DFT results

We ran r²SCAN+rVV10 on ThTeCl2 (C2/m, #12) and found that its net magnetic moment is 0.00 μB/atom.
We ran DFT (r2SCAN) on the cesium potassium bromide CsK4Br5 (Immm, #71) and found that its net magnetic moment is 0.00 μB/atom.
In the lab, Mn0.5Al0.5Ni3 (alloy, Pm-3m) shows a saturation moment per atom of 0.465 μB (Spontaneous magnetisation extrapolated to 0 K). We ran DFT (r2SCAN) on the Mn-Ni-Al compound MnNi6Al (P4/mmm, #123) and found that its net magnetic moment is 0.81 μB/atom.
We ran r²SCAN+rVV10 on nitronium nitrate (nitric anhydride) and found that its net magnetic moment is 0.00 μB/atom.
We ran hybrid DFT (HSE06) on Sr3I6Br2 (C2/m, #12) and found that its net magnetic moment is 0.00 μB/atom.
We ran DFT (r2SCAN) on the Lu-Nb-Tl compound Lu4NbTl3 (I4/mcm, #140) and found that its net magnetic moment is 0.12 μB/atom.
When the Na-Al-Sn compound NaAlSn2 (P2_12_12_1, #19) is calculated with DFT (PBE), the net magnetic moment is 0.00 μB/atom.
We ran HSEsol on the calcium thorium telluride CaThTe2 (P6_3/mmc, #194) and found that its net magnetic moment is 0.00 μB/atom.
When the lithium gold chloride Li2AuCl3 (P2/c, #13) is calculated with r²SCANh, the net magnetic moment is 0.00 μB/atom.
We ran DFT (PBE) on NaBF4 (sodium fluoborate) (I4_1/amd, #141) and found that its net magnetic moment is 0.00 μB/atom.
We ran DFT (r2SCAN) on the barium iron osmium oxide Ba2FeOsO6 (P6_3mc, #186) and found that its net magnetic moment is 0.20 μB/atom.
When CuCr2S4 (Fd-3m) is measured, the saturation moment per atom is 0.654 μB (spinel, 4 K). When CuCr2S4 (copper thiochromite) (Fd-3m, #227) is calculated with DFT (r2SCAN), the net magnetic moment is 0.73 μB/atom.
We ran DFT (r2SCAN) on Y3Co2Si7 (Amm2) and found that its net magnetic moment is 0.00 μB/atom.
When Mn3Fe2O2F8 (Pbcn, #60) is calculated with r²SCAN+U, the net magnetic moment is 0.00 μB/atom.
When the Mn-Rh compound Mn7Rh3 (I4_1md, #109) is calculated with DFT (r2SCAN), the net magnetic moment is 0.00 μB/atom.
We ran DFT (PBE) on the cerium titanium germanide CeTiGe (P4/nmm, #129) and found that its net magnetic moment is 0.23 μB/atom.
When the sodium aluminum phosphide Na3Al7P8 (P3m1, #156) is calculated with r²SCAN+rVV10, the net magnetic moment is 0.00 μB/atom.
We ran r²SCAN+rVV10 on LiAgFe2Te4 (I-42m) and found that its net magnetic moment is 0.00 μB/atom.
We ran DFT (r2SCAN) on the magnesium titanium molybdenum nitride Mg3Ti4Mo2N9 (I4_1/a, #88) and found that its net magnetic moment is 0.00 μB/atom.
When the mercury gold sulfide HgAu2S2 (Ibam, #72) is calculated with r²SCAN+rVV10, the net magnetic moment is 0.00 μB/atom.
When the tantalum cobalt phosphide TaCoP (Pnma, #62) is calculated with DFT (LDA), the net magnetic moment is 0.00 μB/atom.
When the magnesium nickel oxide Mg3NiO4 (C2/c, #15) is calculated with r²SCAN+U, the net magnetic moment is 0.00 μB/atom.
We ran r²SCAN+U on the sodium vanadium tungsten oxide NaV2WO8 (P2, #3) (remark: the magnetic order is undecided) and found that its net magnetic moment is 0.08 μB/atom.
We ran DFT (PBE) on the Cs-Ga compound CsGa3 (I-4m2, #119) and found that its net magnetic moment is 0.00 μB/atom.